formula & space group & case & method & remark & result & measured \\
\hline
MgLaNi2Ge2 & P-3m1 & - & LDA & - & calculated band gap 0.00 eV & - \\
SnMgBeSiP4 & I-4 & - & PET-MAD-S 1.6 (machine-learned potential) & - & lowest zone-center optical phonon frequency (negative if imaginary) 123.9 cm-1 & - \\
silver indium telluride (AgInTe2) & P-4m2 & - & PBEsol & - & atomic volume 33.0 Å³/atom & AgInTe2 (I-42d): volume = 33.02 Å³/atom (diffraction) \\
NS2O & P-1 & at 8 GPa & PET-OMAD-S+D3(BJ) (machine-learned potential) & - & lowest zone-center optical phonon frequency (negative if imaginary) 50.70 cm-1 & - \\
MoWSnTe6 & Cm & - & rVV10 & - & DOS near EF (about ±0.2 eV) 0.378 states/eV per atom & - \\
L10 FeNi & P4/mmm & - & PBEsol & - & atomic volume 10.8 Å³/atom & volume = 11.49 Å³/atom (diffraction) \\
Al3BN2P2 & P-4m2 & - & r2SCAN & - & a 3.320 Å; lattice constant c 9.324 Å; density 2.936 g/cc; average nearest-neighbor distance 1.956 Å; distance from nitrogen to the closest atom in its first coordination shell 1.929 Å; longest N bond length in the first coordination shell 1.945 Å & - \\
PbFeMn2 & P4/mmm & - & PBEsol+SOC & - & DOS near EF (about ±0.4 eV) 0.904 states/eV per atom; largest atomic spin magnetic moment 2.877 μ_B; maximum magnitude of the site-projected orbital moment 0.058 μ_B & - \\
TaHf2CN2 & I4mm & fixed Hf2ZrCN2 cell & r2SCAN & - & average nearest-neighbor distance 2.249 Å; average distance from the Ta site to its 6 nearest neighbors 2.285 Å & - \\
K2HfTeO6 & Fm-3m & -1.2% uniaxial strain along [001] & r2SCAN & without LO-TO splitting & maximum zone-center phonon frequency (no LO-TO splitting) 864 cm-1 & - \\
RbInO2 & R-3m & +1.5% uniaxial strain along [0001] & PBEsol & - & energy relative to the unstrained structure 1.436 meV/atom; longitudinal stress in uniaxial tension (+) or compression (−) 2.275 GPa & - \\
W2VS5Te & Cm & - & MS1 & - & DOS near EF (about ±0.2 eV) 0.151 states/eV per atom; electron spin polarization in an energy window around EF -15.08 %; largest atomic spin magnetic moment 0.790 μ_B & - \\
ZnBaH2O2At2 & Cm & - & rMGGAC & - & CBM effective mass 0.36 m0 & - \\
chalcopyrite zinc tin nitride & I-42d & +1% equibiaxial strain in (001) & PET-MAD-S 1.6 (machine-learned potential) & - & atomic volume 13.6 Å³/atom & - \\
SnAl2Mn3 & P-3m1 & - & PBEsol & - & elastic stiffness c13 99.88 GPa; elastic stiffness c33 291.0 GPa; elastic stiffness c44 40.43 GPa; largest atomic spin magnetic moment 1.573 μ_B; Poisson's ratio (Voigt–Reuss–Hill average) 0.396; isotropic aggregate VP 5.522 km/s & - \\
Sc3S2 & R-3m & sheared by +6.75% between the [11-20] and [0001] axes & r2SCAN & - & DOS near EF (about ±0.2 eV) 0.871 states/eV per atom; energy relative to the unstrained structure 15.54 meV/atom; shearing stress 3.599 GPa & - \\